At the DFT (LDA) level, tetragonal CsF₄Mn [No. 85] shows a maximum site-projected spin moment of 3.868 Bohr magnetons. In experiments on it, the ordered moment is 4 μB (for Mn, 2.2 K, neutron powder diffraction).
According to rev-vdW-DF2, a sheet of rhombohedral copper dioxide (CuO₂) [No. 166] (1-layer slab) has a WF of 7.76 eV.
According to DFT (r2SCAN), a neutral Be vacancy (next to 3 S and 1 Se) in Be2Zn3S3Se2 [R3m] (40-atom cell) has a mean outward displacement of first-shell atoms from the defect site of 0.137 Å and a maximum host-atom displacement of 0.190 Å.
According to DFT-PBEsol, a neutral carbon-site vacancy (V_C) (site 1 of 3) in rhombohedral C₅Nb₂Ti₃ [No. 166] (40-site supercell) has a near-Fermi-level density of states (DOS, window half-width ≈ 0.4 eV) of 0.301 states/eV per atom.
At the DFT (r2SCAN) level, orthorhombic Ge₇Pb₂Si [No. 44] shows a ΔEf of 0.14 eV/atom.
At the DFT (r2SCAN) level, orthorhombic CrFeMn₁₂W₂ [No. 44] (remark: doubtful) shows a ΔEf of 0.19 eV/atom.
According to HSE03, a (10-10) film of Sc6MnAs2 (about 12 Å thick (on the ordered crystal's own axes), with La for the outermost Sc) has a calculated electronic band gap of 0.00 eV.
At the HSE06+D3(BJ) level, a neutral tungsten-site vacancy (V_W) (site 2 of 3) in monoclinic NbS₃Se₅W₃ [No. 8] (24-atom simulation cell, with respect to the elemental phases) (remark: doubtful: it includes the strain energy of another functional's geometry) shows a formation energy E_f of 4.09 eV.
According to DFT (r2SCAN), orthorhombic In₆Sc₅Ti [No. 71] has a maximum site-projected spin moment of 1.454 Bohr magnetons.
According to DFT (r2SCAN), P substituting for S (site 1 of 4) in Zn7S4Se3 [R3m] (25% P) has a lattice constant a of 3.867 Å, a cell parameter along the c axis of 67.88 Å, an average distance from the impurity site to the 4 nearest atoms of 2.376 Å and a per-atom volume change ΔV/V0 of 0.155 %.
At the PET-OMAD-S+D3(BJ) (machine-learned potential) level, trigonal BiBr₆CsSr [No. 149] (remark: doubtful: it relaxed to a cell whose proportions differ from the given one's by over 8%) shows a cell volume per atom of 39.2 A^3/atom.
According to DFT (r2SCAN), the (101̄0) trigonal AlNi₄ZnZr₂ surface [No. 164] (3.5-Å-thick slab) has a near-Fermi-level density of states (DOS, window half-width ≈ 0.2 eV) of 0.842 states/eV per atom.
According to hybrid DFT (HSE06), a (110) film of CoRuY₂ (about 7 Å thick, with copper in place of the outermost cobalt) has a calculated electronic band gap of 0.00 eV.
At the hybrid DFT (HSE06) level, rhombohedral CdS₃Se₃Zn₅ [No. 146] shows a lattice constant a of 6.894 Å and a cell parameter along the c axis of 19.60 Å.
At the DFT (LDA) level, the (100) orthorhombic GaScY surface [No. 62] (7.6-Å-thick slab) shows a WF of 3.99 eV.
At the DFT (LDA) level, a neutral lead-site vacancy (V_Pb) (site 4 of 4) in orthorhombic Pb₆Se₅Te [No. 47] (24-site supercell) shows a calculated maximum gap around the Fermi energy of 0.360 eV and a calculated HOMO-LUMO gap of 0.000 eV.